Calculated properties

Task: estimate the r2SCAN result for rhombohedral GaSiP [No. 160].
Answer: volume 20.2 Å^3/atom

Task: estimate the AM05 result for Ti3Pt2PdZn2Al [Amm2] (remark: doubtful: it includes the strain energy of another functional's geometry).
Answer: E_form -0.76 eV/atom

Task: estimate the PET-OMat-S (machine-learned potential) result for tetragonal Ag₄PtPd₄ [No. 139] (uniaxial strain ε = +2% along [001]).
Answer: lowest zone-center optical phonon frequency (negative if imaginary) 92.61 cm⁻¹

Task: estimate the LDA result for cubic MnSi₄ [No. 229] (with the lattice vectors of MnGe₄) (remark: without LO-TO splitting).
Answer: maximum zone-center phonon frequency (no LO-TO splitting) 363 cm⁻¹

Q: What does mTASK give for monoclinic Gd₂Si₂O₇ [No. 12]?
A: The net spin moment is 1.27 μB per atom.

Q: What does r2SCAN+rVV10 give for hexagonal Mo₂WSe₂Te₄ [No. 187] (-1.5% equibiaxial strain in (0001)) (remark: without LO-TO splitting)?
A: The maximum zone-center phonon frequency (no LO-TO splitting) is 299 cm⁻¹.

Task: estimate the PBEsol result for cubic ZrCa₆Se₈ [No. 225] (remark: without LO-TO splitting).
Answer: maximum zone-center phonon frequency (no LO-TO splitting) 261 cm⁻¹

Q: What does r2SCAN give for monoclinic WMoSc₂Mg₂O₈ [No. 12] (under an applied pressure of 10 GPa) (remark: not the ground state)?
A: The calculated energy gap is 0.55 eV.

Task: estimate the r2SCAN+D4+SOC result for monoclinic Cd₂Si₂PSbAs₂ [No. 5] (uniaxial strain ε = -1% along [010]).
Answer: calculated Eg (direct) 0.956 eV

Q: What does HSE06 give for tetragonal AlGaSrTe₄ [No. 125]?
A: The average electron effective mass is 0.20 m_e.

Task: estimate the PET-OMat-S (machine-learned potential) result for hcp Ir [P63/mmc] (+3.6% biaxial strain in the (11-20) plane).
Answer: volume 15.3 Å^3/atom
When unstrained Ir (Fm-3m) is measured, the volume is 14.15 Å³/atom (diffraction).

Task: estimate the HSE06 result for orthorhombic KTe [No. 55].
Answer: calculated Eg (direct) 1.579 eV